Compound, Space group, Case, Functional, Remark, Atomic volume [Å3/atom], measured
HgSe, P3221, +2.4% uniaxial strain along [1-100], PET-MAD-S 1.6 (machine-learned potential), -, 28.4, unstrained HgSe (F-43m): volume 28.07 Å³/atom (diffraction)
Cs3TeO4F, I4/mcm, -, HSE06 hybrid DFT, -, 24.6, -
Pb3Sr4O10, I4/mmm, -, HSE06 hybrid DFT, -, 15.4, -
Ir3Fe, Cmcm, +2% biaxial strain in the (001) plane, GGA-PBEsol, -, 13.7, -
B5NPAs3, Imm2, -, GGA-PBEsol, -, 11.5, -
NbZr2Hf2S10, P3m1, -, r2SCAN+D3(BJ), -, 21.8, -
RhCa2, Fm-3m, -, HISS, -, 27.8, -
CuGaO2, C2, -, MACE-MPA-0 (machine-learned potential), doubtful: a label or description may not fit the structure that was computed, 12.2, CuGaO2 (R-3m): volume 11.32 Å³/atom (diffraction)